Computed values

When a (010)-oriented RuPdGe2 surface in Pmn21, no. 31 (5.8-Å-thick slab) is calculated with r²SCAN, the surface energy is 2.04 J/m².
When a neutral As-on-In antisite (next to 3 As and 1 P) in InGaPAs in P1 (24-atom cell) is calculated with GGA-PBEsol, the calculated gap between filled and empty levels is 0.000 eV.
When an atomically thin sheet of InGaSe2 in P-3m1, no. 164 (number of layers: 3) is calculated with HSE03 (remark: doubtful), the ionization potential is 5.90 eV.
We ran HSE06@PBE on cubic AlAs and found that its calculated band gap is 2.09 eV. In experiments on AlAs (F-43m), the band gap is 2.16 eV.
We ran GGA-PBE on Al substituting for Cd in CdZnSSe in Pmm2 (1 in 8) and found that its substitution energy is 0.21 eV.
When Cd2SnSiO6 in R3, no. 146 is calculated with GGA-PBE, the calculated band gap is 0.72 eV.
When zinc-site copper (Cu_Zn) in wurtzite ZnSe (+2% equibiaxial strain parallel to (0001), Cu doping level 8.33%) is calculated with GGA-PBEsol, the lattice constant a is 4.059 Å, the lattice constant c is 6.425 Å, the mean distance from the doped site to its 4 nearest neighbours is 2.410 Å and the change in volume per atom is -0.631 %.
When the (010) surface of ScInN2 in Pmmn (4.6 Å film) is calculated with GGA-PBEsol, the surface energy is 1.03 J/m².
When In2PSb in P3m1, no. 156 is calculated with GGA-PBEsol (remark: doubtful: it includes the strain energy of another functional's geometry), the formation energy is -0.06 eV per atom.
When a (110)-oriented rock salt SrS surface (8.6-Å-thick slab) is calculated with PBE0@PBE, the calculated band gap is 3.86 eV. Experimentally, bulk SrS (rock salt, Fm-3m) has a band gap of 4.3 eV (indirect).
We ran PET-OMat-S (machine-learned potential) on Mg2Zn in P-62m, no. 189 and found that its formation energy is -0.01 eV per atom.
We ran r²SCAN on AlGaN2 in P3m1 and found that its lattice constant a is 3.145 Å and its lattice constant c is 5.096 Å.
When Sc3BiO4Se2 in Amm2, no. 38 is calculated with MACE-MPA-0 (machine-learned potential), the volume is 16.1 Å³ per atom.
We ran GGA-PBE on the (110) surface of AuIn in P4/mmm (10.7 Å film) and found that its density of states within about 0.2 eV of the Fermi level is 0.329 states/eV per atom.
When wurtzite CdSe is calculated with HSE06@PBE, the calculated widest gap near the Fermi level is 1.532 eV and the calculated gap between filled and empty levels is 1.532 eV. As measured, CdSe (P63mc) has a band gap of 1.7 eV (hexagonal).
When CuAlAsI in I212121, no. 24 is calculated with PET-OMAD-S+D3(BJ) (machine-learned potential), the shear modulus (Hill average) is 21.29 GPa and the Young's modulus (Hill average) is 56.69 GPa.